EuCu(SeO₃)₂ [C2/c] by r2SCAN+U → cell volume per atom 14.8 Å3/atom
lithium cerium manganese sulfide Li₃Ce₂MnS₆ [C2/m] by r²SCAN → cell volume per atom 20.4 Å3/atom
Mn₂CoRh intermetallic [Imm2] by r²SCAN → cell volume per atom 13.2 Å3/atom
Ca2Au3Zn4Ge [P-4m2] by r²SCAN → cell volume per atom 19.7 Å3/atom
TiFe₁₄Ga intermetallic [Cmmm] by r²SCAN → cell volume per atom 12.0 Å3/atom
beta-LiAsSe₂ by r²SCAN → cell volume per atom 22.8 Å3/atom [experiment: volume = 21.74 Å³/atom (100 K, diffraction)]
Fe₄O₃F₅ [P-1] by r2SCAN+U → cell volume per atom 11.3 Å3/atom
yttrium palladium gold silicide Y₂Pd₃AuSi₄ [P-4m2] by r²SCAN → cell volume per atom 17.4 Å3/atom
V₂WSe₂S₄ [P3m1] by r2SCAN+rVV10 → cell volume per atom 19.2 Å3/atom
silver copper aluminum oxide Ag₂CuAlO₄ [P2/m] by r²SCAN → cell volume per atom 11.3 Å3/atom
calcium rhodium silicide CaRh₃Si₂ [Imma] by r²SCAN → cell volume per atom 15.9 Å3/atom
Hf₃Mn₂Ir intermetallic [P4/mmm] by r²SCAN → cell volume per atom 16.2 Å3/atom
HfCoNiGa intermetallic [F-43m] by r²SCAN → cell volume per atom 13.8 Å3/atom
SrGe₅Br₁₂ [C2/m] by r2SCAN+rVV10 → cell volume per atom 30.3 Å3/atom
HfCoAl2 [Cmcm] by r²SCAN → cell volume per atom 15.2 Å3/atom
RbCu(BF₄)₂ [R-3] by r²SCAN → cell volume per atom 13.4 Å3/atom